DFT-HSE06 predicts that rubidium hexafluoroantimonate in Fm-3m has a calculated minimum direct energy gap of 8.10 eV and a calculated density of 2.54 g/cm3.
DFT-PBEsol predicts that BaIr<sub>3</sub>ZnAl<sub>4</sub> in Cmcm has a calculated density of 8.95 g/cm3 and a DOS at the Fermi level of 0.35 per eV per atom.
DFT-r2SCAN gives Rb<sub>4</sub>NaTlO<sub>4</sub> in P2<sub>1</sub>2<sub>1</sub>2 an atomic volume of 22 Å³ per atom.
r2SCAN+rVV10 gives KCoO<sub>2</sub> in I-42d a largest altermagnetic splitting between spin-up and spin-down bands of 0.04 eV and an altermagnetic (AM) stabilisation energy ΔE = min(E<sub>non</sub>-AM) − min(E<sub>AM</sub>) of 150.7 meV per magnetic atom.
DFT-r2SCAN gives La<sub>2</sub>V<sub>2</sub>O<sub>3</sub>Se<sub>2</sub> in I4/mmm a calculated energy band gap of 0.3 eV.
DFT-HSE06 predicts that MnHfO<sub>3</sub> in R3c has a calculated energy band gap of 4.6 eV.
r2SCANh gives RaAlGeH in P3m1 a heat of formation of -0.6 eV per atom.
DFT-r2SCAN predicts that ytterbium orthovanadate in P4/nbm has a calculated minimum direct energy gap of 0.50 eV. As measured, YbVO4 (I41/amd) has a band gap of 3.79 eV (optical absorption).